DFT results

Formula & Space group & Case & observed & Functional & Remark & Result \\
\hline
(010) monoclinic Al$_5$GaSb$_6$ surface & Cm & t$_{film}$ = 13.2 Å & - & r²SCAN & - & electron affinity χ 4.05 eV \\
monoclinic ZnGeO$_3$ & C2/m & - & - & rVV10 & doubtful: it includes the strain energy of another functional's geometry & formation energy -1.64 eV/atom \\
MgPbZr2S6 & Pm & neutral Zr vacancy, 30-atom cell, from the pure elements & - & LDA & doubtful: it includes the strain energy of another functional's geometry & defect formation enthalpy ΔH$_f$ 4.67 eV \\
tetragonal K$_2$TaNbO$_6$ & P4/mmm & neutral vacant potassium site (Vac$_{\mathrm{K}}$), 30-atom cell, μ$_i$ = μ$_i$(pure element) & - & PBEsol & doubtful: it includes the strain energy of another functional's geometry & defect formation enthalpy ΔH$_f$ 4.56 eV \\
monoclinic As$_2$S$_3$ & P2$_1$/c & - & volume 23.38 Å³/atom (diffraction) & PBE+D3(BJ) & - & mean atomic volume 21.8 Å3/atom \\
ZrTiO4 & Pmma & (100) surface, 7.8 Å film & bulk ZrTiO4 (alloy, Pbcn): band gap 3.65 eV (diffuse reflectance at room temperature) & r2SCAN+D3(BJ) & - & calculated smallest direct gap 3.325 eV \\
monoclinic Y$_2$Sc$_2$InN$_5$ & C2/m & - & - & PBEsol & - & bulk modulus B 183 GPa \\
(100) orthorhombic Ti$_2$CSi surface & Pmn2$_1$ & t$_{film}$ = 8.9 Å & - & PBE & - & specific surface energy 1.94 J/m^2 \\
(100) tetragonal Na$_5$ClBr$_4$ surface & I4/mmm & t$_{film}$ = 8.4 Å & - & PBE & - & VBM depth below vacuum 6.00 eV \\
SiGe3O8 & C2 & - & - & LDA & - & calculated bandgap energy 3.66 eV \\
monoclinic SnSSe & Cm & free-standing 2D crystal, 1 layer thick & - & LDA & - & calculated smallest direct gap 0.847 eV \\
Nb2AsP & Imm2 & (010) surface, 6.8 Å film & - & PBEsol & - & work function Φ 4.68 eV \\